DFT results

Cu₂PdPt₈ in C2/m, No. 12; PET-OMAD-S (machine-learned potential) (remark: without LO-TO splitting); top optical phonon: 204 cm⁻¹
RhSrGe₃ in I4mm, No. 107; PBEsol (remark: without LO-TO splitting); top optical phonon: 247 cm⁻¹
La2PtAs2 in P63/mmc; PBEsol (remark: without LO-TO splitting); top optical phonon: 203 cm⁻¹
In₄Ni₄Ca₃ in I4̄3m, No. 217; PBEsol (remark: without LO-TO splitting); top optical phonon: 300 cm⁻¹
Bi₂Ni₂HfMg in I4̄2d, No. 122; PBEsol (remark: without LO-TO splitting); top optical phonon: 236 cm⁻¹
Hg2Zn3Se3Te2 in Cm; Stillinger-Weber (force field) (remark: without LO-TO splitting); top optical phonon: 310 cm⁻¹
K₅HBr₄ in I4/mmm, No. 139; PBEsol (remark: without LO-TO splitting); top optical phonon: 562 cm⁻¹
InHg₂Se in C2/m, No. 12; PBEsol (remark: without LO-TO splitting); top optical phonon: 195 cm⁻¹
CuTlS in P4/nmm, No. 129; rVV10 (remark: without LO-TO splitting); top optical phonon: 244 cm⁻¹
Nb₂Sr₂O₇ in C2/m, No. 12; PBEsol (remark: without LO-TO splitting); top optical phonon: 852 cm⁻¹ [experiment: Nb2Sr2O7 (Cmc21): highest zone-centre phonon = 864.9 cm⁻¹ (300 K, Raman scattering)]
Pd4Cu3In2 in C2/m; MACE-MPA-0 (machine-learned potential) (remark: without LO-TO splitting); top optical phonon: 183 cm⁻¹
SrS₂O₆ in R3, No. 146; SevenNet-0+D3(BJ) (machine-learned potential) (remark: without LO-TO splitting); top optical phonon: 1132 cm⁻¹